orthorhombic BaMgF4 (Cmcm) by HSE => calculated minimum direct band gap 9.259 eV; vs measured: BaMgF4 (Cmc21): optical gap = 9.5 eV (absorption onset from transmission and excitation spectra)
cubic V3Zn (Pm-3m) by PET-OMat-S (machine-learned potential) => ΔEf 0.06 eV atom⁻¹